DFT results

We ran GGA-PBEsol on wurtzite CdS in P63mc (+1.2% biaxial strain in the (11-20) plane) and found that its mean atomic volume is 25 Å³/atom. When unstrained CdS (P63mc) is measured, the volume is 25.12 Å³/atom (diffraction).
When ordered Cd0.5Hg0.5Se0.5Te0.5 in P3m1 is calculated with r²SCAN, the incompressibility is 44 GPa.
When HfSnO4 in Cmmm (+2.4% [001] uniaxial strain, lateral dimensions fixed) is calculated with GLLB-SC, the theoretical E_gap is 4.6 eV.
When HfZrTi2O8 in Pm (+1.6% biaxial strain in the (001) plane) is calculated with GGA-PBE, the distance from Hf to its farthest first-shell neighbor is 2.065 Å and the ε⊥ (normal to the (001) plane) is -2.498 %.